First-principles data

Na2CdSnSe4 (space group Pmn21) / r2SCAN+rVV10 / ρ 4.06 g/cm^3 / energy above the convex hull of competing phases 48 meV/atom / cohesive energy per atom 3.08 eV atom⁻¹
pyrochlore Lu2Ge2O7 / r²SCAN / enthalpy of formation -2.84 eV atom⁻¹
CsSrVO4 (space group P21/m) / GGA-PBE / net magnetic moment μ 0.00 μB/atom
ordered MnI1.5Cl0.5 (space group #5) / r2SCAN+U / enthalpy of formation -1.00 eV atom⁻¹
Li2GeAs2 (space group #15) / r²SCAN / enthalpy of formation -0.43 eV atom⁻¹
zirconium osmium phosphide (ZrOsP) (space group #189), spin polarisation off / GGA-PBE / enthalpy of formation -0.94 eV atom⁻¹
zirconium iron antimonide (Zr6FeSb2) (space group #189) / r²SCAN / net magnetic moment μ 0.00 μB/atom
Sr2C3ON4(CO3) (space group P1) / r2SCAN+rVV10 / net magnetic moment μ 0.00 μB/atom
strontium vanadium oxide (SrVO3) (space group #140) / r2SCAN+U / net magnetic moment μ 0.00 μB/atom
Sc2Mn3Rh intermetallic (space group #194) / r2SCAN, by a search for non-collinear orders / net magnetisation with non-collinear spins allowed 2.47 μB per formula unit
lithium copper silicide (LiCu3Si) (space group #63) / r²SCAN / net magnetic moment μ 0.00 μB/atom
potassium barium gallium telluride (KBaGaTe5) (space group #140) / r2SCAN+rVV10 / theoretical bandgap 0.67 eV
LuOBr (space group P4/nmm) / r²SCAN / V/N 20.3 Å^3/atom; vs expt.: volume = 19.73 Å³/atom (293 K, diffraction)
yttrium manganese oxide (Y2Mn6O9) (space group #162), u: 6.2, double counting: following, kelvin: 600 / PBEsol+DMFT at 600 K with U = 6.2 eV, paramagnetic / energy gap from paramagnetic DMFT 3.6 eV / largest long-lived local moment along one axis in paramagnetic DMFT 4.8 μ_B / maximum DMFT instantaneous local moment √⟨m_z²⟩ 4.86 μ_B
radium tungsten oxide (RaWO4) (space group #88) / GGA-PBE / ρ 7.08 g/cm^3 / cohesive energy per atom 6.34 eV atom⁻¹
lithium thallium copper telluride (LiTl2CuTe2) (space group #31) / r2SCAN+rVV10 / net magnetic moment μ 0.00 μB/atom
MnIr2 intermetallic (space group #62) / r²SCAN / V/N 13.8 Å^3/atom
tantalum tungsten boride (Ta3WB3) (space group #63) / GGA-PBE / enthalpy of formation -0.59 eV atom⁻¹
lanthanum yttrium oxide (La3YO6) (space group #6) / r²SCAN / net magnetic moment μ 0.00 μB/atom
magnesium tantalum sulfide (MgTa2S4) (space group #58) / DD-r2SCANH with spin-orbit coupling / theoretical bandgap 0.95 eV
cesium sodium tin selenide (CsNaSnSe2) (space group #62) / r2SCAN+rVV10 / V/N 33.5 Å^3/atom
Ag2ZnHfTe4 (space group P-42m) / r²SCAN / V/N 32.7 Å^3/atom
lanthanum osmium boride (LaOs4B4) (space group #86) / GGA-PBE / net magnetic moment μ 0.00 μB/atom
wurtzite BeO / AFQMC on cohesion (with the RPA's size correction) / E_coh (AFQMC) 6.19 eV atom⁻¹ / ratio of the correlation contribution to the total cohesive energy 24 %; vs expt.: cohesive energy = 6.09 eV per atom
ytterbium manganese zinc antimonide (YbMnZnSb2) (space group #156) / r²SCAN / net magnetic moment μ 0.00 μB/atom
rubidium thallium selenide (RbTlSe) (space group #216) / r2SCAN+rVV10 / enthalpy of formation -0.76 eV atom⁻¹
ZrTaTc2 intermetallic (space group #225) / r²SCAN / theoretical bandgap 0.00 eV
copper magnesium gallium sulfide (CuMg2GaS4) (space group #7) / r2SCAN+rVV10 / V/N 20.4 Å^3/atom
europium iridium silicide (EuIrSi) (space group #109) / r²SCAN / site magnetic moment (max.) 6.66 μ_B / volume magnetization μ_0M 0.00 T / spin polarization ratio at the Fermi energy (absolute value) 0.0 % / energetic preference for ferromagnetism over the lowest-lying alternative ordering -12 meV per magnetic atom
alpha-VNaO3 / r²SCAN / V/N 13.8 Å^3/atom; vs expt.: VNaO3 (Cc): volume = 13.74 Å³/atom (diffraction)
lithium manganese fluoride (Li2MnF4) (space group #65) / GGA-PBE / theoretical bandgap 2.62 eV
GdAl4 intermetallic (space group #74) / r²SCAN / site magnetic moment (max.) 7.16 μ_B / volume magnetization μ_0M 0.00 T / spin polarization ratio at the Fermi energy (absolute value) 0.0 % / energetic preference for ferromagnetism over the lowest-lying alternative ordering -34 meV per magnetic atom